Calculated properties

Formula; Symmetry; System; Method; Remark; Result; lab value
monoclinic Ba2Cu2O3; C2/m; -; r2SCAN meta-GGA; -; net moment 0.00 μB/atom; -
tetragonal As5Ba2KMg2Mn3; P4/nmm; -; r²SCAN+rVV10; -; volume 24.1 Å³/atom; -
(10-17)-oriented rhombohedral Cu5GdIn surface; R-3m; -; r2SCAN meta-GGA; -; surface energy 1.41 J/m2; -
(01-14)-oriented trigonal Cd3Se2Te surface; P3m1; -; r²SCAN+rVV10; -; surface energy 0.42 J/m2; -
orthorhombic GeH2O6V2; Pnma; -; r²SCAN+U; -; "density 4.28 g/cm³; energy above competing phases 4 meV/atom"; -
(110)-oriented orthorhombic BNb12Si11 surface; Amm2; -; r2SCAN meta-GGA; -; surface energy 1.74 J/m2; -
orthorhombic AsAuNa2; Cmcm; -; HSE06 hybrid DFT; -; calculated band gap 0.79 eV; -
cubic Be3Se4Zn; P-43m; -; r²SCANh; -; net moment 0.00 μB/atom; -
monoclinic O12P4RbY; P21/c; -; r2SCAN meta-GGA; -; volume 13.4 Å³/atom; -
orthorhombic AsH2LiO4; Pna21; -; HSE06 hybrid DFT; -; calculated least direct gap 6.34 eV; -
hexagonal NPW; P63mc; -; HSE06 hybrid DFT; -; net moment 0.00 μB/atom; -
orthorhombic B6Mg2Rh; Pbam; neutral missing Mg atom (v_Mg); r2SCAN meta-GGA; -; change of the net moment by a vacancy 0.00 μB; -
(001)-oriented tetragonal AgNb3 surface; P4/nmm; -; r2SCAN meta-GGA; -; work function 3.70 eV; -
(0001)-oriented rhombohedral Mg7Sc2 surface; R3m; -; r2SCAN meta-GGA; -; surface energy 0.86 J/m2; -
monoclinic La2O9W2; P21/c; -; r2SCAN meta-GGA; -; energy of formation -3.04 eV/atom; La2O9W2 (P-1): formation enthalpy -3707 kJ/mol
(001)-oriented monoclinic La4O9Y2 surface; C2/m; -; G0W0 from r²SCAN, with the vacuum from r²SCAN; about 0.4 eV less on a face of like energy; ionisation energy by G0W0 at the most stable face 6.76 eV; -
Mn3O(SeO3)3; C2/m; -; r2SCAN meta-GGA; the magnetic order is undecided; "largest atomic moment 4.00 μB; magnetisation 0.17 T; size of the spin polarisation at Fermi level 56 %; lead of parallel spins over the best other order -7 meV per magnetic atom"; -
tetragonal BBe6N4O4P; P-42m; -; r²SCAN+rVV10; -; bulk modulus 255 GPa; -
(221)-oriented cubic AlCu surface; Pm-3m; -; r2SCAN meta-GGA; -; work function 4.46 eV; -
TaSe3; P21/m; (101) surface; r²SCAN+D4; -; surface energy 0.26 J/m2; -
monoclinic N3TaTi2; C2/m; interstitial H atom (H_i); r2SCAN meta-GGA; -; "binding energy of one added H atom -2.04 eV; volume that one added H atom takes up 3.1 Å³; change of the cell's net moment with one H atom added 0.00 μB"; -
cubic CuGa2Ir; Fm-3m; -; r2SCAN meta-GGA; -; net moment 0.00 μB/atom; -
(110)-oriented cubic As7Re3 surface; Im-3m; -; r²SCAN+rVV10; -; surface energy 1.23 J/m2; -
(11-20)-oriented rhombohedral Cu2Ni3Sc surface; R3m; spin-unpolarized; r2SCAN meta-GGA; -; surface energy 2.06 J/m2; -
trigonal Au3LuO6; P3121; -; r2SCAN meta-GGA; -; bulk modulus 102 GPa; -
tetragonal Ga2NiO4; P4122; -; r²SCANh; -; volume 10.0 Å³/atom; -
Y2Mn2B7C; Pmc21; elements: metals; r2SCAN meta-GGA; -; energy of the cheapest swap of two unlike atoms 3.22 eV; -
monoclinic La2Ru2Tm3; C2/c; -; r2SCAN meta-GGA; -; "density 8.85 g/cm³; energy above competing phases 0 meV/atom; states at Fermi level 0.90 per eV per atom"; -
monoclinic AlAu6Se2; P21/m; -; r2SCAN meta-GGA; -; net moment 0.00 μB/atom; -
(111)-oriented cubic B6La surface; Pm-3m; -; r2SCAN meta-GGA; -; work function 3.81 eV; work function 2.8 eV (single crystal, (111) face, 300 K, field-emission retarding potential)
orthorhombic Al4CoLa4Ni3; Pmc21; -; r²SCAN+rVV10; -; energy of formation -0.44 eV/atom; -
(010)-oriented monoclinic Ca2FeO6Ta surface; P21/c; -; r²SCAN+U; -; surface energy 1.36 J/m2; -